According to r2SCANh, GeRu4Si3 [R3] has a computed widest gap near the Fermi level of 0.806 eV and a computed gap between filled and empty levels of 0.806 eV. According to PBE+D3(BJ), a neutral selenium vacancy (site 2 of 5) in a sheet of SSe5Sn3 (simulation box of 27 atoms) has a computed widest gap near the Fermi level of 0.797 eV and a computed gap between filled and empty levels of 0.061 eV. At the HSEsol level, AlGaSb2 [R3m] shows a computed widest gap near the Fermi level of 0.967 eV and a computed gap between filled and empty levels of 0.967 eV. At the HSE03 level, K3O8Ta [I-42m] shows a computed widest gap near the Fermi level of 5.100 eV and a computed gap between filled and empty levels of 5.100 eV. At the DFT-HSE06 level, As4Cl3P3 [Pc] shows a computed widest gap near the Fermi level of 1.302 eV and a computed gap between filled and empty levels of 1.302 eV. At the PBE+D3(BJ) level, chlorine substituting for selenium in In2SSe [P-6m2] (substituted fraction x = 1/8) (remark: doubtful: the moment doesn't fit the electron count, so bands are partly filled on this k-mesh) shows a computed widest gap near the Fermi level of 0.474 eV and a computed gap between filled and empty levels of 0.000 eV. At the B3LYP level, lutetium substituting for scandium in NaO2Sc [I41/amd] (substituted fraction x = 1/8) shows a computed widest gap near the Fermi level of 5.554 eV and a computed gap between filled and empty levels of 5.554 eV. At the DFT-r2SCAN level, MgO4Zn3 [Pm] shows a computed widest gap near the Fermi level of 1.789 eV and a computed gap between filled and empty levels of 1.789 eV. As measured, MgO4Zn3 (alloy, P63mc) has a band gap of 3.83 eV (film, optical absorption). According to DFT-HSE06, willemite-II N4Si3 has a computed widest gap near the Fermi level of 5.541 eV and a computed gap between filled and empty levels of 5.541 eV. In experiments on N4Si3 (amorphous), the band gap is 5.0 eV (stoichiometric). According to mBJ, Pb6S5Se [P2/m] has a computed widest gap near the Fermi level of 1.097 eV and a computed gap between filled and empty levels of 1.097 eV. According to DFT-r2SCAN, a neutral Ta-on-Nb antisite in K2TaNbO6 [Fm-3m] (40-atom cell) has a computed widest gap near the Fermi level of 2.256 eV and a computed gap between filled and empty levels of 2.256 eV. Measurements on undoped KTa0.5Nb0.5O3 (alloy) find a band gap of 3.6 eV. At the DFT-HSE06 level, a two-dimensional (2D) nanosheet of GeS4Sn shows a computed widest gap near the Fermi level of 1.853 eV and a computed gap between filled and empty levels of 1.853 eV. At the DFT-r2SCAN level, neutral oxygen in an interstitial position in Cl12Cs4GeTi [R-3m] (simulation box of 36 atoms) shows a computed widest gap near the Fermi level of 2.361 eV and a computed gap between filled and empty levels of 2.361 eV. According to DFT-HSE06, nitrogen substituting for oxygen (next to 2 Si) in O6Si2Ti [C222] (16.7% N doping) has a computed widest gap near the Fermi level of 2.166 eV, a computed gap between filled and empty levels of 2.142 eV, a net spin moment of the cell of 1 μB and a largest spin moment on one atom of 0.534 μB. According to DFT-r2SCAN, Pb4SnTe5 [C2/m] has a computed widest gap near the Fermi level of 0.865 eV and a computed gap between filled and empty levels of 0.865 eV. When Pb0.8Sn0.2Te (alloy, Fm-3m) is measured, the band gap is 0.21 eV (300 K, p-type, near-surface region, from extrapolation of capacitance curve, electrolyte capacitance-voltage). At the GFN1-xTB (tight binding) level, tellurium substituting for selenium (site 2 of 2) in MoSSe [P-3m1] (substituted fraction x = 1/12) (remark: doubtful: it relaxed to a cell whose proportions differ from the given one's by over 8%) shows a computed widest gap near the Fermi level of 0.455 eV and a computed gap between filled and empty levels of 0.455 eV. In the lab, MoSSe (P3m1) shows an optical gap of 1.78 eV (film, 1 layer, 0 K, photoluminescence of the neutral exciton). At the HSE06@PBE level, a neutral selenium vacancy in Mo2S3Se [Pm] (simulation box of 36 atoms) shows a computed widest gap near the Fermi level of 0.915 eV and a computed gap between filled and empty levels of 0.915 eV. Experiment gives Mo2S3Se (alloy, P63/mmc) an optical gap of 1.79 eV (1 layer, photoluminescence). According to rev-vdW-DF2, MoTe4W [P-6m2] has a computed widest gap near the Fermi level of 0.743 eV and a computed gap between filled and empty levels of 0.743 eV. At the HSE06+D3(BJ) level, GeN8Si5 [R-3m] shows a computed widest gap near the Fermi level of 3.813 eV and a computed gap between filled and empty levels of 3.813 eV. At the DFT-HSE06 level, HgSeTeZn [R3m] shows a computed widest gap near the Fermi level of 0.738 eV and a computed gap between filled and empty levels of 0.738 eV. At the HSE06@PBE level, InNaSe2 [R-3m] shows a computed widest gap near the Fermi level of 1.845 eV and a computed gap between filled and empty levels of 1.845 eV. At the DFT-PBEsol level, N substituting for O in HfO2 [P42/nmc] (under -2% of biaxial strain in the (001) plane, 25% N) (remark: doubtful: the moment doesn't fit the electron count, so bands are partly filled on this k-mesh) shows a computed widest gap near the Fermi level of 2.284 eV and a computed gap between filled and empty levels of 0.000 eV. When undoped HfO2 (phase not stated) is measured, the band gap is 5.68 eV. At the GFN1-xTB (tight binding) level, a neutral sulfur vacancy (site 2 of 4) in Mo3S8W [Imm2] (simulation box of 24 atoms) (remark: doubtful: it relaxed to a cell whose proportions differ from the given one's by over 8%) shows a computed widest gap near the Fermi level of 0.418 eV and a computed gap between filled and empty levels of 0.418 eV. According to HSE06@PBE, a neutral gallium vacancy in α-GaN (simulation box of 36 atoms) has a computed widest gap near the Fermi level of 1.400 eV, a computed gap between filled and empty levels of 0.478 eV, a net spin moment of the cell of 2.999 μB and a largest spin moment on one atom of 0.233 μB. Measurements on undoped GaN (wurtzite, P63mc) find a band gap of 3.44 eV (300 K). At the DFT-r2SCAN level, antimony substituting for sulfur (next to 1 Hf and 2 Sn) in HfS4Sn [Imma] (substituted fraction x = 1/16) shows a computed widest gap near the Fermi level of 0.848 eV and a computed gap between filled and empty levels of 0.000 eV. According to DFT-PBEsol, zinc substituting for gallium in GaIn3P4 [P-43m] (substituted fraction x = 1/4) has a computed widest gap near the Fermi level of 0.811 eV and a computed gap between filled and empty levels of 0.000 eV. When In0.75Ga0.25P (P63mc) is measured, the band gap is 1.6 eV (nanostructure, 10 K, photoluminescence assigned to band-to-band emission). At the HSEsol level, neutral oxygen in an interstitial position in Ge3N8Si3 [Pm] (simulation box of 28 atoms) shows a computed widest gap near the Fermi level of 4.449 eV and a computed gap between filled and empty levels of 4.449 eV. According to B3LYP, antimony substituting for magnesium (site 1 of 2) in Mg3O4Zn [Cmmm] (-1% biaxial strain in the (001) plane (cubic {110}), 16.7% Sb substitution) has a computed widest gap near the Fermi level of 0.349 eV, a computed gap between filled and empty levels of 0.000 eV, a net spin moment of the cell of 0.920 μB and a largest spin moment on one atom of 0.224 μB. At the mBJ level, GaP [P3m1] shows a computed widest gap near the Fermi level of 2.207 eV and a computed gap between filled and empty levels of 2.207 eV. Experiment gives GaP (phase not stated) a band gap of 2.26 eV (indirect, p-type). At the DFT-PBEsol level, AlIn2O6Sc [R3] shows a computed widest gap near the Fermi level of 2.820 eV and a computed gap between filled and empty levels of 2.820 eV. At the HSE06@PBE level, a neutral silicon antisite on the germanium site (site 4 of 4) in Ge4Si [C2/m] (simulation box of 30 atoms) shows a computed widest gap near the Fermi level of 0.783 eV and a computed gap between filled and empty levels of 0.783 eV. As measured, undoped Ge0.8Si0.2 (diamond, random alloy, Fd-3m) has a band gap of 0.85 eV (300 K). At the DFT-r2SCAN level, LiBiTi2O6 [Pm] shows a computed widest gap near the Fermi level of 3.108 eV and a computed gap between filled and empty levels of 3.108 eV.